Calculated properties

## scandium hafnium oxide (Sc2Hf5O13) [Cm]
PBE results
mean atomic volume: 14.2 Å^3/atom

## CoO2H [Pa-3]
r²SCAN+rVV10 results
mean atomic volume: 6.5 Å^3/atom
lab value: CoO2H (P63/mmc): volume = 7.77 Å³/atom (diffraction)

## ScGaCl2F4 [P1], spin-restricted
r²SCAN+U results
mean atomic volume: 16.8 Å^3/atom

## lanthanum zinc silicide (LaZnSi) [P-6m2]
r2SCAN results
mean atomic volume: 22.6 Å^3/atom

## zinc manganese oxide (Zn2Mn3O8) [R-3m]
r2SCAN results
mean atomic volume: 10.3 Å^3/atom

## NaAgMoF6 [P-31c]
r²SCAN+U results
mean atomic volume: 14.8 Å^3/atom

## thallium fluoride (TlF) [Pbcm]
r²SCAN+rVV10 results
mean atomic volume: 20.4 Å^3/atom
lab value: volume = 21.68 Å³/atom (diffraction)

## lithium copper aluminum silicide (Li5Cu9Al2Si4) [P-4m2]
PBEsol results
mean atomic volume: 11.9 Å^3/atom